DFT results

## hexagonal TaV₂C₃ in P-6m2, no. 187
GGA-PBEsol results
calculated Eg: 0.00 eV

## zinc-blende silver monoiodide
GGA-PBEsol results
calculated Eg: 1.20 eV
measured: band gap = 2.8 eV (zincblende)

## monoclinic In₂Al₂NAs₃ in Pm, no. 6, +2.4% uniaxial strain along [100]
PBEsol+D3(BJ) results
calculated Eg: 0.00 eV

## tetragonal ordered GaP₀.₅Sb₀.₅ in P-4m2, no. 115, +1.5% biaxial strain in the (001) plane, other dimensions held
GGA-PBEsol results
calculated Eg: 0.00 eV

## trigonal LaBiLu₂O₆ in P-3m1, no. 164
GGA-PBEsol results
calculated Eg: 1.22 eV

## Ge2SbGaTe5 in P3m1, P3m1 order with 40% unlike pairs
rev-vdW-DF2 results
calculated Eg: 0.00 eV

## 1T-stannic selenide in P-3m1, no. 164, at 2 GPa
r²SCANh results
calculated Eg: 0.83 eV
measured: SnSe2 (P-3m1) at ambient pressure: band gap = 1.2 eV (300 K, optical absorption)

## cubic titanium(IV) oxide in Fm-3m, no. 225
GGA-PBEsol results
calculated Eg: 1.09 eV
measured: TiO2 (phase not stated): band gap = 3.0 eV (298 K)

## zinc-blende aluminum monophosphide
GW (G0W0@LDA) results
calculated Eg: 2.40 eV
measured: band gap = 2.5 eV

## cubic perovskite cesium cadmium trichloride
GW (G0W0@LDA) results
calculated Eg: 3.49 eV
measured: CsCdCl3 (P63/mmc): optical gap = 4.75 eV (optical absorption)

## InGaAl2O6 in R32, R32 order with 0% unlike pairs
HSE06@PBE results
calculated Eg: 4.84 eV

## orthorhombic Cd₂HgS₃ in Imm2, no. 44, -1.5% biaxial strain in the (001) plane
GGA-PBEsol results
calculated Eg: 0.43 eV

## cubic ordered AlSb₀.₂₅As₀.₇₅ in P-43m, no. 215
GGA-PBEsol results
calculated Eg: 0.63 eV

## tetragonal BiGeSbTe₄ in I-4m2, no. 119
RPBE results
calculated Eg: 0.00 eV
measured: BiGeSbTe4 (trigonal, R-3m): band gap = 0.2 eV

## orthorhombic titanium orthosilicate in Cmmm, no. 65
GW (G0W0@PBEsol) results
calculated Eg: 2.85 eV

## orthorhombic ordered Nb₀.₇₅Ta₀.₂₅O₂ in Cmmm, no. 65
r²SCAN results
calculated Eg: 0.00 eV